Calculated properties

## Hf2CO [R-3m], neutral O vacancy, 28-atom cell, from the pure elements
DFT-PBEsol results
formation energy: 4.51 eV

## RuAl2 [No. 139], H(i)^0, supercell of 27 atoms, under aluminum-rich conditions
SevenNet-l3i5 (machine-learned potential) results
formation energy: 0.51 eV

## spinel CdIn2O4, Vac(Cd)^0, 28-atom host supercell, chemical potentials taken from the elemental phases
revPBE+D3(BJ) results
remark: doubtful: it includes the strain energy of another functional's geometry
formation energy: 5.96 eV

## RuB2 [Pmmn], neutral Ru vacancy, 24-atom cell, B-rich
WC results
remark: doubtful: it includes the strain energy of another functional's geometry
formation energy: 3.39 eV

## KLiTa2O6 [No. 25], Vac(O)^0 (site 3 of 4), 30-atom host supercell, chemical potentials taken from the elemental phases
MACE-MPA-0 (machine-learned potential) results
formation energy: 5.47 eV

## V2AlC MAX phase [No. 194], Al(V)^0, 32-atom host supercell, chemical potentials taken from the elemental phases
WC results
remark: doubtful: it includes the strain energy of another functional's geometry
formation energy: 1.50 eV

## Al2SeS, Vac(Al)^0 (next to 1 Al and 3 Se) in a sheet, 36-atom host supercell, chemical potentials taken from the elemental phases
revPBE+D3(BJ) results
remark: doubtful: it includes the strain energy of another functional's geometry
formation energy: 2.44 eV

## BaSrPt2Sb6 [C2], neutral Pt vacancy (site 1 of 2), 30-atom cell, from the pure elements
DFT-PBEsol results
remark: doubtful: it includes the strain energy of another functional's geometry
formation energy: 0.88 eV

## diamond cubic Sn, Vac(Sn)^0, 32-atom host supercell, chemical potentials taken from the elemental phases
GFN1-xTB (tight binding) results
formation energy: 1.36 eV
expt.: Sn (I41/amd): vacancy formation energy 0.54 eV (by Doppler broadening of positron annihilation)

## Li2TaNbO6 [No. 146], Vac(O)^0 (site 2 of 2), 40-atom host supercell, chemical potentials taken from the elemental phases
SevenNet-l3i5 (machine-learned potential) results
formation energy: 5.30 eV

## MgFeO2 [R-3m], neutral Fe-on-Mg antisite, 28-atom cell, from the pure elements
DFT-PBE results
formation energy: 3.54 eV

## SnGe3Si8 [No. 156], Vac(Si)^0 (site 5 of 8), 36-atom host supercell, chemical potentials taken from the elemental phases
DFT-PBEsol results
formation energy: 2.51 eV

## Li2ReCl6, Re(Li)^0 in a sheet, 36-atom host supercell, chemical potentials taken from the elemental phases
PET-OMat-S (machine-learned potential) results
formation energy: 5.99 eV

## β-InSe, Vac(Se)^0, 32-atom supercell at -4.5% equibiaxial strain parallel to (0001), In-rich growth conditions
PBE+D3(BJ) results
formation energy: 0.96 eV

## Ti3AlO6 [No. 146], Vac(Ti)^0 (site 3 of 3), 40-atom host supercell, chemical potentials taken from the elemental phases
SevenNet-l3i5 (machine-learned potential) results
formation energy: 1.77 eV

## AlB2-type NbB2 [P6/mmm], neutral N interstitial, 24-atom cell, Nb-rich
DFT-r2SCAN results
formation energy: 4.47 eV